formula & space group & system & measured & theory & result \\
\hline
HgFeAl4Se8 & F-43m & on the lattice of HgFeAl4S8 & - & PBE & near-Fermi-level density of states (DOS, window half-width ≈ 0.4 eV) 0.209 states/eV per atom; electron spin polarization in an energy window around EF -74.52 %; largest on-site spin moment 3.212 μ_B \\
Hg3Mg3Se5S & Cm & +0.5% equibiaxial strain in (001) & - & PBE & average volume per atom 28.3 Å^3/atom \\
AlCuAg & P3m1 & - & - & LDA (VWN) & near-Fermi-level density of states (DOS, window half-width ≈ 0.2 eV) 0.295 states/eV per atom; average band velocity magnitude at EF 9.310 10⁵ m/s \\
ordered Hf0.5Ti0.5MoC2 & C2/m & ε = -3% along [010], all other strain components zero & - & PET-MAD-S 1.6 (machine-learned potential) & energy difference ΔE with respect to the unstrained lattice 15.20 meV atom⁻¹; uniaxial stress σ (positive in tension) -15.42 GPa \\
CoMnGe & P6_3/mmc & - & - & PBEsol & average volume per atom 11.8 Å^3/atom \\
tetragonal strontium zirconium oxide & I4/mcm & uniaxial [110] strain of -3% & unstrained SrZrO3 (Pnma): volume = 13.79 Å³/atom (diffraction) & r²SCAN & average volume per atom 13.7 Å^3/atom \\
AlGaInP3 & Imm2 & - & - & PBE & direction-averaged hole mass mh (harmonic mean) 0.242 mₑ; Hill shear modulus 41.98 GPa; modulus of elasticity (Hill average) 105.3 GPa; polycrystalline Poisson's ratio ν (Hill average) 0.255; theoretical Vickers hardness (Hv, empirical model) 6.339 GPa \\
MgSnO2 & Pm & - & - & PBE & ΔHf -1.82 eV atom⁻¹ \\